DFT results

* MgSnN2 [P3m1], (11-20) surface, 8.6 Å film: HSE03 ionization energy 5.6 eV
* Fe₂CoNi(110) surface [P4/mmm, tetragonal], d_slab = 8.1 Å: GGA-PBE (remark: doubtful: the cells may differ in a second way, such as a distortion that only some of them made, so their differences needn't come from the stated change) density of states within about 0.2 eV of the Fermi level 0.805 states/eV per atom, spin polarisation near the Fermi level -58.06 %, largest spin moment on one atom 2.857 μB
* YTaC2 [R-3m], Zr substituting for Ta, 1 in 7: LDA substitution energy 0.2 eV
* HfTi₆N₇ [P1̄, triclinic], neutral titanium-site vacancy (site 2 of 3), 28-atom supercell, referenced to the pure elements: MACE-MPA-0 (machine-learned potential) formation energy 3.4 eV
* CrIBr₂, free-standing 2D crystal: r²SCAN (remark: doubtful: it includes the strain energy of another functional's geometry) formation energy -1.1 eV/atom
* GaP, neutral gallium antisite on the phosphorus site, gallium-rich, 32 atoms/cell: GGA-PBEsol formation energy 1.9 eV
* Pb6S3SeTe2 [C2/m]: PET-MAD-S 1.6 (machine-learned potential) formation energy -0.6 eV/atom
* ordered Sr₀.₅Ca₀.₅ [Pm3̄m, cubic]: GGA-PBE (remark: doubtful) density of states within about 0.4 eV of the Fermi level 1.364 states/eV per atom
* Nb₃Sn(111) surface [Pm3̄m, cubic], d_slab = 7.2 Å: GGA-PBEsol surface energy 1.8 J/m2
* LiSr₄GaAs₄ [Cm, monoclinic]: GGA-PBE volume 28 Å³/atom
* rock-salt YN(001) surface [Fm3̄m, cubic], d_slab = 12.3 Å: HSE06@PBE ionization energy 4.0 eV
* 6R-CaSi₂ [R3̄m, rhombohedral]: PET-MAD-S 1.6 (machine-learned potential) volume 22 Å³/atom; vs experiment: CaSi2 (P-3m1): volume = 22.25 Å³/atom (diffraction)
* In4P3N [P-43m]: GGA-PBE volume 24 Å³/atom
* In₆Se₃Te₂S [Cm, monoclinic]: PBE+D3(BJ) volume 31 Å³/atom
* LaYS₃ [P3m1, trigonal]: GGA-PBEsol formation energy -2.1 eV/atom
* TaWO₄(100) surface [Cmmm, orthorhombic], d_slab = 14.0 Å: GGA-PBEsol work function 4.5 eV
* diamond-cubic Ge [Fd-3m], (111) surface, 13.3 Å film, hydrogen-capped: GGA-PBEsol ionization energy 4.4 eV
* SnC [P6₃mc, hexagonal], neutral carbon-site vacancy (site 2 of 2), tin-rich, 32 atoms/cell: GGA-PBE (remark: doubtful) formation energy 1.8 eV
* ordered Sc₀.₇₅Al₀.₂₅N [P4̄3m, cubic]: MACE-MPA-0 (machine-learned potential) highest zone-centre vibration of the computed cell 589.8 cm⁻¹, energy of mixing from AlN and ScN in the F-43m structure 87.53 meV/atom
* Be₃Cu(001) surface [C2/m, monoclinic], d_slab = 12.8 Å: PET-OMAD-S (machine-learned potential) surface energy 2.2 J/m2
* CoAl₆(100) surface [C2/m, monoclinic], d_slab = 4.3 Å: r²SCAN work function 4.3 eV
* 2H-SnS₂, free-standing 2D crystal, 2-layer: LDA (VWN) mean electron effective mass 0.38 m_e
* ordered NbWS₂Te₁.₅Se₀.₅, free-standing 2D crystal: GGA-PBEsol formation energy -0.6 eV/atom
* NbCoPb [Imm2, orthorhombic], iron on the cobalt site, doped with 25% iron and biaxially strained by +3% in the (110) plane: GGA-PBEsol net spin moment of the cell 0.983 μB, largest spin moment on one atom 1.128 μB